DFT results

Task: estimate the r²SCAN result for Hf6ON2 [P-31m, #162].
Answer: density 13.34 g/cm³, energy above competing phases 26 meV/atom, cohesive energy 7.16 eV/atom and states at Fermi level 0.45 per eV per atom

Q: What does HSE06+D3 give for BiSb3Te6 [R-3m]?
A: The calculated band gap is 0.24 eV.
In experiments on BiSb3Te6 (alloy, R-3m), the band gap is 0.17 eV (FTIR absorption edge).

Q: What does r²SCAN give for the (101) surface plane of tin selenide Sn5Se7 [C2/m, #12]?
A: The surface energy is 0.19 J/m².

Task: estimate the HSE result for the lithium titanium oxide Li2Ti4O9 [P-3c1, #165] (remark: without LO-TO splitting).
Answer: highest zone-center phonon frequency 871 cm⁻¹

Q: What does r2SCAN+rVV10 give for Rb2GeP2 [Ibam, #72]?
A: The volume is 30.4 Å³ per atom.

Q: What does Boltzmann equation in r2SCAN+rVV10, with Be's mass set to 118.7 give for BeSnP2 [I-42d] (temperature: 300, grain: 20, mass of: Be, mass: 118.7)?
A: The share of the lattice thermal conductivity that is tunnelling between modes at 300 K by the Boltzmann equation in r2SCAN, with one element's mass changed is 0.53 %, the share of the heat-carrying phonons' scattering that is by four-phonon collisions at 300 K by the Boltzmann equation in r2SCAN, with one element's mass changed is 19.3 %, the free path beyond which half of the heat is carried at 300 K by the Boltzmann equation in r2SCAN, with one element's mass changed is 171.3 nm, the lattice thermal conductivity along a at 300 K by the Boltzmann equation in r2SCAN, with one element's mass changed is 50.73 W/(m K), the lattice thermal conductivity along b at 300 K by the Boltzmann equation in r2SCAN, with one element's mass changed is 50.73 W/(m K) and the lattice thermal conductivity along c at 300 K by the Boltzmann equation in r2SCAN, with one element's mass changed is 48.75 W/(m K).

Task: estimate the r2SCAN+rVV10 result for YHfNi intermetallic [Cmcm, #63] (wavelength: 633, thickness: 10).
Answer: yellowness b* 2, chroma C* 2, share of sunlight that a flat surface absorbs 45 %, transmittance of daylight through a film 10 nm thick 28 %, width of the hyperbolic range of photon energy 0.00 eV and contrast of the reflectance between polarisations at 633 nm 9 points

Task: estimate the r2SCAN+rVV10 result for the rubidium copper iodide Rb5CuI4 [I4/mmm, #139].
Answer: density 3.47 g/cm³, energy above competing phases 146 meV/atom and cohesive energy 2.63 eV/atom

Task: estimate the r²SCAN result for the (01-11) surface of K2BaBi3O9 [P-3m1].
Answer: surface energy 0.74 J/m²

Q: What does r2SCAN+rVV10 give for HfGeO4 [I41/a]?
A: The density-of-states mass of the electrons is 2.54 mₑ, the density-of-states mass of the holes is 10.10 mₑ, the electrons' least distance to the next band, among the states near their edge is 0.62 eV, the electron mass in the lightest direction is 0.68 mₑ, the electron mass in the heaviest direction is 2.20 mₑ and the distance from the electrons' edge to the other spin's is 0.00 eV.

Q: What does r2SCAN+rVV10 give for WTe3O12 [R-3, #148] (temperature: 300)?
A: The lattice thermal conductivity in its best direction at 300 K by the Boltzmann equation in r2SCAN is 43.97 W/(m K), the mean lattice thermal conductivity with one isotope of each element at 300 K by the Boltzmann equation in r2SCAN is 35.17 W/(m K), the share of the heat-carrying phonons' scattering that is by four-phonon collisions at 300 K by the Boltzmann equation in r2SCAN is 3.0 %, the free path beyond which half of the heat is carried at 300 K by the Boltzmann equation in r2SCAN is 80.8 nm, the lattice thermal conductivity along a at 300 K by the Boltzmann equation in r2SCAN is 29.79 W/(m K) and the lattice thermal conductivity along b at 300 K by the Boltzmann equation in r2SCAN is 29.79 W/(m K).

Q: What does r²SCAN give for the (011) surface plane of double perovskite La2NiOsO6?
A: The surface energy is 1.28 J/m².

Q: What does a learned potential, harmonic, on a structure that the potential relaxed and DFT didn't give for SbTeSe4 [P2/m, #10]?
A: The lowest optical phonon at Γ (negative if imaginary) by a learned potential is 48 cm⁻¹, the highest phonon at Γ without the LO shift by a learned potential is 238 cm⁻¹, the lowest phonon among the waves that double the cell (negative if imaginary) by a learned potential is 21 cm⁻¹, the most imaginary phonon (negative, or 0 if there is none) by a learned potential is 0 cm⁻¹, the top of the phonon spectrum by a learned potential is 239 cm⁻¹ and the mean phonon frequency by a learned potential is 111 cm⁻¹.

Q: What does AMSET without the carriers' screening of phonons (r2SCAN's bands fitted to HSE06's, with spin-orbit coupling) give for Cu2ZnGeTe2S2 [Pmn21, #31]?
A: The mobility of electrons at 600 K by AMSET is 27 cm²/(V s), the peak power factor with electrons at 600 K by AMSET is 19.0 μW/(cm K²), the Seebeck coefficient with 10¹⁹ electrons per cm³ at 600 K by AMSET is -440 μV/K, the peak figure of merit with electrons at 600 K for an assumed lattice is 0.78, the mobility of electrons at 600 K by AMSET along the second-best axis is 30 cm²/(V s) and the rate at which polar phonons scatter electrons in the pure crystal at 600 K is 71.2 per ps.

Q: What does r²SCAN give for NbSi2 [Cmcm]?
A: The net magnetic moment is 0.00 μB per atom.

Task: estimate the r2SCAN+rVV10 result for the lanthanum nitride La6N5 [P-3m1, #164].
Answer: formation energy -1.47 eV per atom

Task: estimate the r2SCAN+rVV10 result for the bismuth selenide Bi8Se7 [P-3m1, #164].
Answer: calculated band gap 0.00 eV

Task: estimate the DD-r2SCANH with spin-orbit coupling result for silicon monoselenide [Cmc21, #36].
Answer: excess of the least direct gap over the band gap by DD-r2SCANH 0.08 eV

Q: What does HSE give for Al2(CN2)3 [R-3c, #167]?
A: The calculated band gap is 4.21 eV.

Task: estimate the Eliashberg theory (on r2SCAN's linear response, with PBEsol's spin-orbit correction) result for Sr3Hg2In9 intermetallic [Immm, #71].
Answer: Sommerfeld coefficient γ in r2SCAN, with any correction for spin-orbit coupling 16.12 mJ/(mol K²), superconducting temperature by anisotropic Eliashberg theory in r2SCAN, with any correction for spin-orbit coupling 0.9 K, electron-phonon coupling λ 0.57, superconducting temperature by isotropic Eliashberg theory in r2SCAN, with any correction for spin-orbit coupling 0.8 K, London penetration depth without defects in r2SCAN, with any correction for spin-orbit coupling 80 nm and coherence length without defects in r2SCAN, with any correction for spin-orbit coupling 637 nm

Q: What does r²SCAN give for the strontium calcium uranium nitride SrCa2UN4 [Fmm2, #42]?
A: The volume is 15.7 Å³ per atom.

Task: estimate the r²SCAN result for Eu2AsI [R-3m, #166].
Answer: shear modulus 22 GPa and Young's modulus 52 GPa

Q: What does r²SCAN give for the titanium aluminum carbide Ti6Al2C [Fm-3m, #225]?
A: The density is 4.21 g/cm³, the energy above competing phases is 48 meV/atom, the cohesive energy is 5.22 eV/atom and the states at Fermi level is 1.16 per eV per atom.

Task: estimate the r²SCAN result for the barium niobium oxide Ba3Nb4O12 [Im-3m, #229].
Answer: phonon-limited resistivity at 300 K along the best direction in r2SCAN, with any correction for spin-orbit coupling 19.03 μΩ cm

Q: What does DD-r2SCANH with spin-orbit coupling give for CuZn2GaTe4 [I-42m]?
A: The calculated band gap is 1.56 eV.

Task: estimate the r²SCAN result for the (001) surface plane of magnesium hydroxyfluoride [Pnma, #62].
Answer: surface energy 0.59 J/m²

Task: estimate the an optimally tuned hybrid (PBE-based) result for wurtsalt ZnZrN2 [P3m1].
Answer: tuned share of exact exchange at short range 16.8 % and spread of the Wannier function that it's tuned on 1.87 Å²

Q: What does r2SCAN+rVV10 give for the yttrium cobalt boride YCo2B2 [I4/mmm, #139]?
A: The shear modulus is 117 GPa and the Young's modulus is 282 GPa.

Task: estimate the r²SCAN result for the neodymium cobalt boride Nd5Co21B4 [P6/mmm, #191] (remark: 4f levels left out).
Answer: calculated band gap 0.00 eV

Q: What does r²SCAN give for Fe4Al intermetallic [I4/m, #87]?
A: The volume is 12.0 Å³ per atom.

Q: What does r2SCANh give for the strontium indium phosphide SrIn2P2 [P63/mmc, #194]?
A: The calculated least direct gap is 1.17 eV, the calculated band gap with spin-orbit coupling is 1.17 eV, the density is 4.80 g/cm³ and the energy above competing phases is -73 meV/atom.

Q: What does r²SCAN give for the calcium titanium tin oxide CaTi2SnO6 [Amm2, #38]?
A: The electronic permittivity by r2SCAN is 5.16.